{"compound": "GeSi7", "space_group": "P-43m", "method": "hybrid DFT (HSE06)", "lattice thermal conductivity along the a axis at 300 K from the Boltzmann transport equation with HSE06 [W m-1 K-1]": 70.88, "lattice contribution to the thermal conductivity along b at 300 K (Boltzmann transport, HSE06 hybrid functional) [W m-1 K-1]": 70.88, "lattice part of the thermal conductivity parallel to c at 300 K (Boltzmann transport theory, HSE06 hybrid DFT) [W m-1 K-1]": 70.88, "phonon mean free path at 50% cumulative lattice thermal conductivity at 300 K (BTE, HSE06) [nm]": 362.6, "orientation-averaged phonon thermal conductivity at 300 K excluding phonon-isotope scattering (BTE with the HSE06 hybrid functional) [W m-1 K-1]": 78.97, "τ_4ph⁻¹/τ_tot⁻¹ for heat-carrying phonons at T = 300 K (HSE06, Boltzmann equation) [%]": 5.0}
{"compound": "Cr3BO6", "space_group": "Pnma, #62", "method": "hybrid DFT (HSE06)", "remark": "without scattering by spins", "lattice thermal conductivity along the a axis at 300 K from the Boltzmann transport equation with HSE06 [W m-1 K-1]": 32.03, "lattice contribution to the thermal conductivity along b at 300 K (Boltzmann transport, HSE06 hybrid functional) [W m-1 K-1]": 33.76, "lattice part of the thermal conductivity parallel to c at 300 K (Boltzmann transport theory, HSE06 hybrid DFT) [W m-1 K-1]": 34.75, "orientation-averaged phonon thermal conductivity at 300 K excluding phonon-isotope scattering (BTE with the HSE06 hybrid functional) [W m-1 K-1]": 34.11, "lattice thermal conductivity along the most conductive direction at 300 K from the Boltzmann transport equation with HSE06 [W m-1 K-1]": 34.75}
{"compound": "ZnAlSbTe", "space_group": "R3m, #160", "method": "hybrid DFT (HSE06)", "lattice thermal conductivity along the a axis at 300 K from the Boltzmann transport equation with HSE06 [W m-1 K-1]": 16.01, "lattice contribution to the thermal conductivity along b at 300 K (Boltzmann transport, HSE06 hybrid functional) [W m-1 K-1]": 16.01, "lattice part of the thermal conductivity parallel to c at 300 K (Boltzmann transport theory, HSE06 hybrid DFT) [W m-1 K-1]": 14.22, "phonon mean free path at 50% cumulative lattice thermal conductivity at 300 K (BTE, HSE06) [nm]": 93.3, "orientation-averaged phonon thermal conductivity at 300 K excluding phonon-isotope scattering (BTE with the HSE06 hybrid functional) [W m-1 K-1]": 16.02, "τ_4ph⁻¹/τ_tot⁻¹ for heat-carrying phonons at T = 300 K (HSE06, Boltzmann equation) [%]": 14.9}
{"compound": "copper cobalt indium sulfide CuCo4InS8", "space_group": "F-43m, #216", "method": "hybrid DFT (HSE06)", "lattice thermal conductivity along the a axis at 300 K from the Boltzmann transport equation with HSE06 [W m-1 K-1]": 14.27, "lattice contribution to the thermal conductivity along b at 300 K (Boltzmann transport, HSE06 hybrid functional) [W m-1 K-1]": 14.27, "lattice part of the thermal conductivity parallel to c at 300 K (Boltzmann transport theory, HSE06 hybrid DFT) [W m-1 K-1]": 14.27, "phonon mean free path at 50% cumulative lattice thermal conductivity at 300 K (BTE, HSE06) [nm]": 137.5, "orientation-averaged phonon thermal conductivity at 300 K excluding phonon-isotope scattering (BTE with the HSE06 hybrid functional) [W m-1 K-1]": 14.39, "τ_4ph⁻¹/τ_tot⁻¹ for heat-carrying phonons at T = 300 K (HSE06, Boltzmann equation) [%]": 5.6}
{"compound": "MgGa2SiN4", "space_group": "I-42m, #121", "method": "hybrid DFT (HSE06)", "lattice thermal conductivity along the a axis at 300 K from the Boltzmann transport equation with HSE06 [W m-1 K-1]": 90.14, "lattice contribution to the thermal conductivity along b at 300 K (Boltzmann transport, HSE06 hybrid functional) [W m-1 K-1]": 90.14, "lattice part of the thermal conductivity parallel to c at 300 K (Boltzmann transport theory, HSE06 hybrid DFT) [W m-1 K-1]": 81.98, "phonon mean free path at 50% cumulative lattice thermal conductivity at 300 K (BTE, HSE06) [nm]": 284.7, "orientation-averaged phonon thermal conductivity at 300 K excluding phonon-isotope scattering (BTE with the HSE06 hybrid functional) [W m-1 K-1]": 93.40, "τ_4ph⁻¹/τ_tot⁻¹ for heat-carrying phonons at T = 300 K (HSE06, Boltzmann equation) [%]": 2.0}
{"compound": "Zn4OSe3", "space_group": "P-43m, #215", "method": "hybrid DFT (HSE06)", "lattice thermal conductivity along the a axis at 300 K from the Boltzmann transport equation with HSE06 [W m-1 K-1]": 8.09, "lattice contribution to the thermal conductivity along b at 300 K (Boltzmann transport, HSE06 hybrid functional) [W m-1 K-1]": 8.09, "lattice part of the thermal conductivity parallel to c at 300 K (Boltzmann transport theory, HSE06 hybrid DFT) [W m-1 K-1]": 8.09, "phonon mean free path at 50% cumulative lattice thermal conductivity at 300 K (BTE, HSE06) [nm]": 70.2, "orientation-averaged phonon thermal conductivity at 300 K excluding phonon-isotope scattering (BTE with the HSE06 hybrid functional) [W m-1 K-1]": 8.40, "τ_4ph⁻¹/τ_tot⁻¹ for heat-carrying phonons at T = 300 K (HSE06, Boltzmann equation) [%]": 16.3}
{"compound": "calcium vanadium oxide Ca2VO3", "space_group": "P-3m1, #164", "method": "hybrid DFT (HSE06)", "remark": "without scattering by spins", "lattice thermal conductivity along the a axis at 300 K from the Boltzmann transport equation with HSE06 [W m-1 K-1]": 24.27, "lattice contribution to the thermal conductivity along b at 300 K (Boltzmann transport, HSE06 hybrid functional) [W m-1 K-1]": 24.27, "lattice part of the thermal conductivity parallel to c at 300 K (Boltzmann transport theory, HSE06 hybrid DFT) [W m-1 K-1]": 21.83, "orientation-averaged phonon thermal conductivity at 300 K excluding phonon-isotope scattering (BTE with the HSE06 hybrid functional) [W m-1 K-1]": 24.12, "lattice thermal conductivity along the most conductive direction at 300 K from the Boltzmann transport equation with HSE06 [W m-1 K-1]": 24.27}
{"compound": "Ga2V3O8", "space_group": "C2/c", "method": "hybrid DFT (HSE06)", "remark": "without scattering by spins", "lattice thermal conductivity along the a axis at 300 K from the Boltzmann transport equation with HSE06 [W m-1 K-1]": 21.96, "lattice contribution to the thermal conductivity along b at 300 K (Boltzmann transport, HSE06 hybrid functional) [W m-1 K-1]": 14.57, "lattice part of the thermal conductivity parallel to c at 300 K (Boltzmann transport theory, HSE06 hybrid DFT) [W m-1 K-1]": 22.87, "orientation-averaged phonon thermal conductivity at 300 K excluding phonon-isotope scattering (BTE with the HSE06 hybrid functional) [W m-1 K-1]": 19.89, "lattice thermal conductivity along the most conductive direction at 300 K from the Boltzmann transport equation with HSE06 [W m-1 K-1]": 23.30}
{"compound": "β-YDS", "space_group": "C2/m, #12", "measured": "thermal conductivity = 5.4 W/(m K) (295 K), thermal conductivity = 6.3 W/(m K) (polycrystal, 295 K, steady-state thermoreflectance)", "method": "hybrid DFT (HSE06)", "lattice thermal conductivity along the a axis at 300 K from the Boltzmann transport equation with HSE06 [W m-1 K-1]": 11.56, "lattice contribution to the thermal conductivity along b at 300 K (Boltzmann transport, HSE06 hybrid functional) [W m-1 K-1]": 7.30, "lattice part of the thermal conductivity parallel to c at 300 K (Boltzmann transport theory, HSE06 hybrid DFT) [W m-1 K-1]": 9.38, "phonon mean free path at 50% cumulative lattice thermal conductivity at 300 K (BTE, HSE06) [nm]": 47.1, "orientation-averaged phonon thermal conductivity at 300 K excluding phonon-isotope scattering (BTE with the HSE06 hybrid functional) [W m-1 K-1]": 9.43, "τ_4ph⁻¹/τ_tot⁻¹ for heat-carrying phonons at T = 300 K (HSE06, Boltzmann equation) [%]": 13.7}
{"compound": "HgGa4As4S", "space_group": "R3m", "method": "hybrid DFT (HSE06)", "lattice thermal conductivity along the a axis at 300 K from the Boltzmann transport equation with HSE06 [W m-1 K-1]": 9.13, "lattice contribution to the thermal conductivity along b at 300 K (Boltzmann transport, HSE06 hybrid functional) [W m-1 K-1]": 9.13, "lattice part of the thermal conductivity parallel to c at 300 K (Boltzmann transport theory, HSE06 hybrid DFT) [W m-1 K-1]": 2.18, "phonon mean free path at 50% cumulative lattice thermal conductivity at 300 K (BTE, HSE06) [nm]": 30.8, "orientation-averaged phonon thermal conductivity at 300 K excluding phonon-isotope scattering (BTE with the HSE06 hybrid functional) [W m-1 K-1]": 6.91, "τ_4ph⁻¹/τ_tot⁻¹ for heat-carrying phonons at T = 300 K (HSE06, Boltzmann equation) [%]": 17.1}
{"compound": "scandium titanium oxide Sc4Ti3O12", "space_group": "P-1, #2", "method": "hybrid DFT (HSE06)", "lattice thermal conductivity along the a axis at 300 K from the Boltzmann transport equation with HSE06 [W m-1 K-1]": 3.32, "lattice contribution to the thermal conductivity along b at 300 K (Boltzmann transport, HSE06 hybrid functional) [W m-1 K-1]": 3.07, "lattice part of the thermal conductivity parallel to c at 300 K (Boltzmann transport theory, HSE06 hybrid DFT) [W m-1 K-1]": 2.84, "phonon mean free path at 50% cumulative lattice thermal conductivity at 300 K (BTE, HSE06) [nm]": 19.6, "orientation-averaged phonon thermal conductivity at 300 K excluding phonon-isotope scattering (BTE with the HSE06 hybrid functional) [W m-1 K-1]": 3.15, "τ_4ph⁻¹/τ_tot⁻¹ for heat-carrying phonons at T = 300 K (HSE06, Boltzmann equation) [%]": 12.3}
{"compound": "Cu2In2Se3S", "space_group": "C2", "method": "hybrid DFT (HSE06)", "lattice thermal conductivity along the a axis at 300 K from the Boltzmann transport equation with HSE06 [W m-1 K-1]": 5.78, "lattice contribution to the thermal conductivity along b at 300 K (Boltzmann transport, HSE06 hybrid functional) [W m-1 K-1]": 5.39, "lattice part of the thermal conductivity parallel to c at 300 K (Boltzmann transport theory, HSE06 hybrid DFT) [W m-1 K-1]": 5.26, "phonon mean free path at 50% cumulative lattice thermal conductivity at 300 K (BTE, HSE06) [nm]": 208.5, "orientation-averaged phonon thermal conductivity at 300 K excluding phonon-isotope scattering (BTE with the HSE06 hybrid functional) [W m-1 K-1]": 5.54, "τ_4ph⁻¹/τ_tot⁻¹ for heat-carrying phonons at T = 300 K (HSE06, Boltzmann equation) [%]": 17.2}
{"compound": "Ba3Ca2Si2N6", "space_group": "C2/c", "method": "hybrid DFT (HSE06)", "lattice thermal conductivity along the a axis at 300 K from the Boltzmann transport equation with HSE06 [W m-1 K-1]": 2.74, "lattice contribution to the thermal conductivity along b at 300 K (Boltzmann transport, HSE06 hybrid functional) [W m-1 K-1]": 2.45, "lattice part of the thermal conductivity parallel to c at 300 K (Boltzmann transport theory, HSE06 hybrid DFT) [W m-1 K-1]": 2.38, "phonon mean free path at 50% cumulative lattice thermal conductivity at 300 K (BTE, HSE06) [nm]": 24.8, "orientation-averaged phonon thermal conductivity at 300 K excluding phonon-isotope scattering (BTE with the HSE06 hybrid functional) [W m-1 K-1]": 2.52, "τ_4ph⁻¹/τ_tot⁻¹ for heat-carrying phonons at T = 300 K (HSE06, Boltzmann equation) [%]": 6.8}
{"compound": "Cu2HgSiTe3Se", "space_group": "Cm", "method": "hybrid DFT (HSE06)", "lattice thermal conductivity along the a axis at 300 K from the Boltzmann transport equation with HSE06 [W m-1 K-1]": 1.65, "lattice contribution to the thermal conductivity along b at 300 K (Boltzmann transport, HSE06 hybrid functional) [W m-1 K-1]": 1.78, "lattice part of the thermal conductivity parallel to c at 300 K (Boltzmann transport theory, HSE06 hybrid DFT) [W m-1 K-1]": 1.56, "phonon mean free path at 50% cumulative lattice thermal conductivity at 300 K (BTE, HSE06) [nm]": 89.9, "orientation-averaged phonon thermal conductivity at 300 K excluding phonon-isotope scattering (BTE with the HSE06 hybrid functional) [W m-1 K-1]": 1.65, "τ_4ph⁻¹/τ_tot⁻¹ for heat-carrying phonons at T = 300 K (HSE06, Boltzmann equation) [%]": 19.3}
{"compound": "fluoborite (Mg3(BO3)F3)", "method": "hybrid DFT (HSE06)", "lattice thermal conductivity along the a axis at 300 K from the Boltzmann transport equation with HSE06 [W m-1 K-1]": 7.50, "lattice contribution to the thermal conductivity along b at 300 K (Boltzmann transport, HSE06 hybrid functional) [W m-1 K-1]": 7.50, "lattice part of the thermal conductivity parallel to c at 300 K (Boltzmann transport theory, HSE06 hybrid DFT) [W m-1 K-1]": 18.71, "phonon mean free path at 50% cumulative lattice thermal conductivity at 300 K (BTE, HSE06) [nm]": 19.8, "orientation-averaged phonon thermal conductivity at 300 K excluding phonon-isotope scattering (BTE with the HSE06 hybrid functional) [W m-1 K-1]": 11.52, "τ_4ph⁻¹/τ_tot⁻¹ for heat-carrying phonons at T = 300 K (HSE06, Boltzmann equation) [%]": 6.1}
{"compound": "PrZnSbO", "space_group": "P4/nmm, #129", "method": "hybrid DFT (HSE06)", "lattice thermal conductivity along the a axis at 300 K from the Boltzmann transport equation with HSE06 [W m-1 K-1]": 4.20, "lattice contribution to the thermal conductivity along b at 300 K (Boltzmann transport, HSE06 hybrid functional) [W m-1 K-1]": 4.20, "lattice part of the thermal conductivity parallel to c at 300 K (Boltzmann transport theory, HSE06 hybrid DFT) [W m-1 K-1]": 1.87, "phonon mean free path at 50% cumulative lattice thermal conductivity at 300 K (BTE, HSE06) [nm]": 11.6, "orientation-averaged phonon thermal conductivity at 300 K excluding phonon-isotope scattering (BTE with the HSE06 hybrid functional) [W m-1 K-1]": 3.44, "τ_4ph⁻¹/τ_tot⁻¹ for heat-carrying phonons at T = 300 K (HSE06, Boltzmann equation) [%]": 10.1}
{"compound": "CuNbO3F", "space_group": "P-1, #2", "method": "hybrid DFT (HSE06)", "remark": "without scattering by spins", "lattice thermal conductivity along the a axis at 300 K from the Boltzmann transport equation with HSE06 [W m-1 K-1]": 7.83, "lattice contribution to the thermal conductivity along b at 300 K (Boltzmann transport, HSE06 hybrid functional) [W m-1 K-1]": 5.24, "lattice part of the thermal conductivity parallel to c at 300 K (Boltzmann transport theory, HSE06 hybrid DFT) [W m-1 K-1]": 8.91, "orientation-averaged phonon thermal conductivity at 300 K excluding phonon-isotope scattering (BTE with the HSE06 hybrid functional) [W m-1 K-1]": 7.52, "lattice thermal conductivity along the most conductive direction at 300 K from the Boltzmann transport equation with HSE06 [W m-1 K-1]": 9.54}
{"compound": "chalcopyrite MgSnAs2", "space_group": "I-42d", "method": "hybrid DFT (HSE06)", "lattice thermal conductivity along the a axis at 300 K from the Boltzmann transport equation with HSE06 [W m-1 K-1]": 13.68, "lattice contribution to the thermal conductivity along b at 300 K (Boltzmann transport, HSE06 hybrid functional) [W m-1 K-1]": 13.68, "lattice part of the thermal conductivity parallel to c at 300 K (Boltzmann transport theory, HSE06 hybrid DFT) [W m-1 K-1]": 14.56, "phonon mean free path at 50% cumulative lattice thermal conductivity at 300 K (BTE, HSE06) [nm]": 305.2, "orientation-averaged phonon thermal conductivity at 300 K excluding phonon-isotope scattering (BTE with the HSE06 hybrid functional) [W m-1 K-1]": 14.24, "τ_4ph⁻¹/τ_tot⁻¹ for heat-carrying phonons at T = 300 K (HSE06, Boltzmann equation) [%]": 9.8}
{"compound": "Li2ZrN2 (lithium zirconium nitride)", "space_group": "P-3m1, #164", "method": "hybrid DFT (HSE06)", "lattice thermal conductivity along the a axis at 300 K from the Boltzmann transport equation with HSE06 [W m-1 K-1]": 16.95, "lattice contribution to the thermal conductivity along b at 300 K (Boltzmann transport, HSE06 hybrid functional) [W m-1 K-1]": 16.95, "lattice part of the thermal conductivity parallel to c at 300 K (Boltzmann transport theory, HSE06 hybrid DFT) [W m-1 K-1]": 8.36, "phonon mean free path at 50% cumulative lattice thermal conductivity at 300 K (BTE, HSE06) [nm]": 36.1, "orientation-averaged phonon thermal conductivity at 300 K excluding phonon-isotope scattering (BTE with the HSE06 hybrid functional) [W m-1 K-1]": 14.48, "τ_4ph⁻¹/τ_tot⁻¹ for heat-carrying phonons at T = 300 K (HSE06, Boltzmann equation) [%]": 6.3}
{"compound": "scandium gallium oxide ScGaO3", "space_group": "P6_3cm, #185", "method": "hybrid DFT (HSE06)", "lattice thermal conductivity along the a axis at 300 K from the Boltzmann transport equation with HSE06 [W m-1 K-1]": 11.75, "lattice contribution to the thermal conductivity along b at 300 K (Boltzmann transport, HSE06 hybrid functional) [W m-1 K-1]": 11.75, "lattice part of the thermal conductivity parallel to c at 300 K (Boltzmann transport theory, HSE06 hybrid DFT) [W m-1 K-1]": 12.09, "phonon mean free path at 50% cumulative lattice thermal conductivity at 300 K (BTE, HSE06) [nm]": 52.9, "orientation-averaged phonon thermal conductivity at 300 K excluding phonon-isotope scattering (BTE with the HSE06 hybrid functional) [W m-1 K-1]": 12.08, "τ_4ph⁻¹/τ_tot⁻¹ for heat-carrying phonons at T = 300 K (HSE06, Boltzmann equation) [%]": 3.8}
{"compound": "monoclinic gallium sesquiselenide", "measured": "Ga2Se3 (sphalerite, F-43m): thermal conductivity = 0.51 W/(m K) (300 K, lattice part)", "method": "hybrid DFT (HSE06)", "lattice thermal conductivity along the a axis at 300 K from the Boltzmann transport equation with HSE06 [W m-1 K-1]": 5.54, "lattice contribution to the thermal conductivity along b at 300 K (Boltzmann transport, HSE06 hybrid functional) [W m-1 K-1]": 4.37, "lattice part of the thermal conductivity parallel to c at 300 K (Boltzmann transport theory, HSE06 hybrid DFT) [W m-1 K-1]": 6.03, "phonon mean free path at 50% cumulative lattice thermal conductivity at 300 K (BTE, HSE06) [nm]": 85.9, "orientation-averaged phonon thermal conductivity at 300 K excluding phonon-isotope scattering (BTE with the HSE06 hybrid functional) [W m-1 K-1]": 5.26, "τ_4ph⁻¹/τ_tot⁻¹ for heat-carrying phonons at T = 300 K (HSE06, Boltzmann equation) [%]": 11.3}
{"compound": "Sr2Cu3O5", "space_group": "Cmmm", "method": "hybrid DFT (HSE06)", "remark": "without scattering by spins", "lattice thermal conductivity along the a axis at 300 K from the Boltzmann transport equation with HSE06 [W m-1 K-1]": 8.88, "lattice contribution to the thermal conductivity along b at 300 K (Boltzmann transport, HSE06 hybrid functional) [W m-1 K-1]": 6.03, "lattice part of the thermal conductivity parallel to c at 300 K (Boltzmann transport theory, HSE06 hybrid DFT) [W m-1 K-1]": 4.45, "orientation-averaged phonon thermal conductivity at 300 K excluding phonon-isotope scattering (BTE with the HSE06 hybrid functional) [W m-1 K-1]": 6.48, "lattice thermal conductivity along the most conductive direction at 300 K from the Boltzmann transport equation with HSE06 [W m-1 K-1]": 8.88}
{"compound": "ordered Hg0.2Cd0.8S", "space_group": "R3m, #160", "method": "hybrid DFT (HSE06)", "lattice thermal conductivity along the a axis at 300 K from the Boltzmann transport equation with HSE06 [W m-1 K-1]": 5.12, "lattice contribution to the thermal conductivity along b at 300 K (Boltzmann transport, HSE06 hybrid functional) [W m-1 K-1]": 5.12, "lattice part of the thermal conductivity parallel to c at 300 K (Boltzmann transport theory, HSE06 hybrid DFT) [W m-1 K-1]": 2.52, "phonon mean free path at 50% cumulative lattice thermal conductivity at 300 K (BTE, HSE06) [nm]": 39.6, "orientation-averaged phonon thermal conductivity at 300 K excluding phonon-isotope scattering (BTE with the HSE06 hybrid functional) [W m-1 K-1]": 4.40, "four-phonon contribution to the total scattering rate of heat-carrying phonons at 300 K (HSE06) [%]": 30.3}
{"compound": "strontium nickel oxide Sr3Ni2O5", "space_group": "Immm, #71", "method": "hybrid DFT (HSE06)", "lattice thermal conductivity along the a axis at 300 K from the Boltzmann transport equation with HSE06 [W m-1 K-1]": 6.29, "lattice contribution to the thermal conductivity along b at 300 K (Boltzmann transport, HSE06 hybrid functional) [W m-1 K-1]": 9.89, "lattice part of the thermal conductivity parallel to c at 300 K (Boltzmann transport theory, HSE06 hybrid DFT) [W m-1 K-1]": 5.85, "phonon mean free path at 50% cumulative lattice thermal conductivity at 300 K (BTE, HSE06) [nm]": 21.7, "orientation-averaged phonon thermal conductivity at 300 K excluding phonon-isotope scattering (BTE with the HSE06 hybrid functional) [W m-1 K-1]": 7.40, "τ_4ph⁻¹/τ_tot⁻¹ for heat-carrying phonons at T = 300 K (HSE06, Boltzmann equation) [%]": 7.2}